{"compound": "MgCdO2", "space_group": "P4/mmm", "system": "(110) surface, 6.9 Å film", "method": "HSE06@PBE", "theoretical band gap [eV]": 1.8}
{"compound": "3R-CaSi2", "space_group": "R-3m", "method": "r²SCAN", "density of states within about 0.2 eV of the Fermi level [states/eV per atom]": 0.235, "mean Fermi velocity [10⁵ m/s]": 3.896}
{"compound": "Cr2In(110) surface", "space_group": "I4/mmm, No. 139", "system": "8.5 Å film", "method": "SevenNet-l3i5 (machine-learned potential)", "surface energy [J/m²]": 1.6}
{"compound": "Pb4SSeTe2", "space_group": "P-1, No. 2", "method": "r²SCAN", "volume [Å³ per atom]": 31}
{"compound": "Zr2N2ClBr", "space_group": "R3m, No. 160", "system": "sheet, 1 layer", "method": "PET-OMat-S+D3(BJ) (machine-learned potential)", "energy of formation [eV per atom]": -1.9}
{"compound": "ordered Sc0.5In0.5N(10-10) surface", "space_group": "R-3m, No. 166", "system": "5.6 Å film", "method": "DFT-LDA", "remark": "doubtful: it includes the strain energy of another functional's geometry", "surface energy [J/m²]": 2.8}
{"compound": "AlInN2", "space_group": "Pmc21", "method": "HSE", "theoretical band gap [eV]": 2.5, "measured": "Al0.5In0.5N (alloy, wurtzite, P63mc): optical gap = 2.56 eV (film, sputtered on sapphire, degenerate n-type 10^20-10^21 cm-3, Burstein-Moss shifted)"}
{"compound": "Al2CS", "space_group": "R3m", "system": "(11-20) surface, 5.2 Å film", "method": "GGA-PBEsol", "remark": "doubtful: the gap is so narrow that the bands may be crossed or inverted", "theoretical smallest direct gap [eV]": 0.033}
{"compound": "Ca6SnPbO2", "space_group": "Fm-3m", "method": "revPBE", "remark": "doubtful: it includes the strain energy of another functional's geometry", "energy of formation [eV per atom]": -1.5}
{"compound": "CsCl-type CsI(110) surface", "space_group": "Pm-3m, No. 221", "system": "12.7 Å film", "method": "PBE+D3(BJ)", "theoretical band gap [eV]": 3.5, "measured": "bulk CsI (Pm-3m): band gap = 6.2 eV"}
{"compound": "vacancy-ordered double perovskite Rb2SnCl6", "method": "DFT-LDA", "remark": "doubtful: it includes the strain energy of another functional's geometry", "energy of formation [eV per atom]": -1.7, "measured": "formation enthalpy = -1529 kJ/mol (single crystal, 298 K)"}
{"compound": "Al3GaSb2As2", "space_group": "Fmm2, No. 42", "system": "point defect Si_{Ga}, 1 in 4", "method": "GGA-PBE", "remark": "doubtful", "substitution energy [eV]": 1.2}